Simulation summary

r²SCAN predicts that cubic GeSn₅N₈ (F-43m, cubic) (uniaxial strain ∥ [001]: +3%) (remark: doubtful) has a hole mass (harmonic mean over directions) of 0.769 m_e.
rVV10 predicts that trigonal Zn₂SSe (P3m1, trigonal) (+2% equibiaxial strain in (0001)) has a calculated band gap of 1.17 eV.
AM05 gives hexagonal WC (P6₃mc, hexagonal) (-2% equibiaxial strain in (0001)) a density of states within about 0.2 eV of the Fermi level of 0.420 states/eV per atom.
r²SCAN gives cubic SrRuO₃ (under an applied pressure of 2.5 GPa) a density of states within about 0.2 eV of the Fermi level of 0.234 states/eV per atom, a spin polarisation near the Fermi level of -64.69 % and a largest spin moment on one atom of 1.448 μB. In experiments on SrRuO3 (Pnma), the ordered moment is 1.4 μB (for Ru, at a low temperature, by neutron diffraction, on a powder).
GGA-PBEsol predicts that orthorhombic Ag₃Cu₃In₂ (Pmm2, orthorhombic) (uniaxial strain ∥ [100]: +2%) has a longest distance from Ag to its first shell of neighbours of 3.171 Å and a mean transverse strain of -1.037 %.
GGA-PBEsol gives rhombohedral LiInPI (R3m, rhombohedral) (under an applied pressure of 0.5 GPa) a change in volume of -1.770 %.
LDA predicts that a sheet of HfSSe has an electron affinity of 5.30 eV.
GGA-PBE predicts that rhombohedral Zr₃N (R-3c, rhombohedral) has a volume of 18.3 Å³/atom.
GGA-PBEsol gives rhombohedral SbFeO₃ (R3c, rhombohedral) (strained +2.25% in shear between [11-20] and [0001]) a largest spin moment on one atom of 3.441 μB, an energy relative to the unstrained cell of 0.296 meV/atom and a shear stress of 0.357 GPa.
LDA (VWN) predicts that zincblende ZnO has a calculated smallest direct gap of 0.641 eV. When it is measured, the band gap is 3.27 eV (zinc blende).
GGA-PBEsol gives rhombohedral Bi₃Sb₂Te₅ (R-3m, rhombohedral) (under an applied pressure of 6 GPa) a change in volume of -10.69 %.
GFN1-xTB (tight binding) predicts that famatinite-type Ga₃AlAs₄ (uniaxial strain ∥ [100]: +1%) has an energy relative to the unstrained cell of 0.397 meV/atom and a uniaxial stress, positive in tension of 0.531 GPa.
GGA-PBE gives CaCuH3 (Pm-3m) an energy of formation of -0.36 eV/atom.
GGA-PBE predicts that Cu has a density of states within about 0.2 eV of the Fermi level of 0.291 states/eV per atom and a mean Fermi velocity of 11.01 10⁵ m/s.
GGA-PBEsol predicts that orthorhombic HgBe₃S₂Se₂ (Pmm2, orthorhombic) (-1% equibiaxial strain in (010)) (remark: doubtful) has a hole mass (harmonic mean over directions) of 0.630 m_e.
MACE-MPA-0 (machine-learned potential) predicts that tetragonal Al₂PSb (P-4m2, tetragonal) has an energy of formation of -0.33 eV/atom.
PET-OMAD-S (machine-learned potential) gives monoclinic ZrTaWSi₆ (P2, monoclinic) a lowest optical phonon at the zone centre (negative if imaginary) of 119.8 cm⁻¹.
PET-OMat-S (machine-learned potential) predicts that a sheet of CrSBr (uniaxial strain of -2.4% in the sheet plane, transverse to the shortest primitive vector) has an energy relative to the unstrained cell of 5.479 meV/atom and a uniaxial stress, positive in tension of -2.726 N/m.
PBE+U predicts that orthorhombic MnCoTiO₄ (Cmcm, orthorhombic) has a lattice constant a of 5.975 Å, a lattice constant b of 8.873 Å and a lattice constant c of 6.550 Å.
PBE+D3(BJ) gives monoclinic HfZrSe₂Te₂ (Pm, monoclinic) (uniaxial strain ∥ [010]: -2%) a density of states within about 0.2 eV of the Fermi level of 0.231 states/eV per atom, an energy relative to the unstrained cell of 2.706 meV/atom and a uniaxial stress, positive in tension of -1.529 GPa.
GGA-PBEsol gives rhombohedral Li₂BiNbO₆ (R-3, rhombohedral) a mean electron mass of 0.69 m_e.
HSE06@PBE predicts that ilmenite-type LiAsO3 (R-3) has a calculated band gap of 5.47 eV.
GGA-PBE gives rhombohedral InAlTe₂ (R-3m, rhombohedral) (remark: without LO-TO splitting) a top optical phonon of 255 cm-1.
MACE-MPA-0 (machine-learned potential) predicts that HfFeNO (R3m) has an elastic constant C11 of 331.1 GPa, an elastic constant C12 of 155.5 GPa, an elastic constant C13 of 131.8 GPa, an elastic constant C33 of 311.1 GPa and an elastic constant C44 of -4.09 GPa.
PBE+D3 predicts that tetragonal AuBr (P4₂/ncm, tetragonal) (uniaxial strain ∥ [100]: -2%) has a calculated band gap of 1.50 eV.
HSE06@PBE predicts that baddeleyite-type HfO₂ (uniaxial strain ∥ [100]: +1.5%) has a calculated smallest direct gap of 5.808 eV. Experiment gives unstrained HfO2 (monoclinic, P21/c) a smallest direct gap of 5.61 eV (powder, 300 K, diffuse reflectance).
vdW-DF-cx gives ReO3-type WO₃ (uniaxial strain ∥ [001]: -4.5%) a volume of 13.4 Å³/atom. Measurements on unstrained WO3 (P21/c) find a volume of 13.22 Å³/atom (diffraction).
GGA-PBE gives MgZn2Te3 (Imm2) (+3% biaxial strain in the (001) plane) a volume of 31.7 Å³/atom.
GGA-PBEsol gives hexagonal Sr₂Pt₅Cd₅ (P-6m2, hexagonal) a density of states within about 0.4 eV of the Fermi level of 0.412 states/eV per atom.
GGA-PBEsol gives hexagonal BaAs₂ (P6/mmm, hexagonal) (in the BaSi₂ lattice) (remark: doubtful) a mean Fermi velocity of 7.099 10⁵ m/s.
PBE+D3(BJ) gives trigonal TiPd₂Te₄Se₂ (P3m1, trigonal) an energy of formation of -0.42 eV/atom.
GGA-PBE gives tetragonal GeBiSbSe₄ (I-4m2, tetragonal) (remark: doubtful: it includes the strain energy of another functional's geometry) an energy of formation of -0.18 eV/atom.